We ran PBEsol on a neutral P-on-Al antisite (site 2 of 2) in InAl4P2As3 (space group I-4m2) (30-atom cell) and found that its calculated widest gap near the Fermi level is 0.464 eV and its calculated gap between filled and empty levels is 0.000 eV.
When mercury replacing cadmium (HgCd) in ilmenite cadmium metastannate (space group R-3, no. 148) (1 in 8) is calculated with TASK, the calculated widest gap near the Fermi level is 2.409 eV and the calculated gap between filled and empty levels is 2.409 eV. Experiment gives undoped CdSnO3 (ilmenite, R-3) a band gap of 3.07 eV.
We ran HSE12 on the neutral beryllium vacancy (VBe) in beryllia (space group Pm-3n, no. 223) (48-atom cell) and found that its calculated widest gap near the Fermi level is 4.746 eV, its calculated gap between filled and empty levels is 2.087 eV, its net spin moment of the cell is 2 μB and its largest spin moment on one atom is 0.406 μB. In the lab, undoped BeO (wurtzite, P63mc) shows a band gap of 10.6 eV.
When gallium replacing tin (GaSn) in Rb2SnAs2 (space group Ibam, no. 72) (10% Ga) is calculated with HSE06 (remark: doubtful: the cells may be in different spin or electronic states, so their differences needn't come from the stated change), the calculated widest gap near the Fermi level is 1.036 eV.
We ran MS0 on a neutral H interstitial in Na2TlAs (space group P21/m) (32-atom cell) and found that its calculated widest gap near the Fermi level is 0.383 eV and its calculated gap between filled and empty levels is 0.000 eV.
When a 2D sheet of HfSn4SSe9 is calculated with HSE06, the calculated widest gap near the Fermi level is 1.048 eV and the calculated gap between filled and empty levels is 1.048 eV.
When sodium replacing germanium (NaGe) in Ge2N2O (space group Cm, no. 8) (1 in 12) is calculated with r2SCAN, the calculated widest gap near the Fermi level is 1.507 eV and the calculated gap between filled and empty levels is 0.411 eV.
When thallium replacing indium (TlIn) in InGaAlSb3 (space group P2, no. 3) (1 in 4) is calculated with DD-PBE0, the calculated widest gap near the Fermi level is 0.391 eV and the calculated gap between filled and empty levels is 0.391 eV.
We ran LDA on Cd4Zn3S7 (space group Imm2, no. 44) and found that its calculated widest gap near the Fermi level is 1.099 eV and its calculated gap between filled and empty levels is 1.099 eV.
We ran B3LYP on germanium replacing sulfur (GeS) in orthorhombic AgCNS (space group Pnnm, no. 58) (1 in 8) and found that its calculated widest gap near the Fermi level is 1.300 eV. Experiment gives AgCNS (C2/c) a band gap of 3.4 eV (powder, nanostructure, diffuse reflectance).
We ran r2SCANh on NaIBr2 (space group P63/mmc, no. 194) and found that its calculated widest gap near the Fermi level is 2.080 eV and its calculated gap between filled and empty levels is 2.080 eV.
We ran RS-DDH on Cu2HgSiS4 (space group Pmn21) and found that its calculated widest gap near the Fermi level is 1.365 eV and its calculated gap between filled and empty levels is 1.365 eV.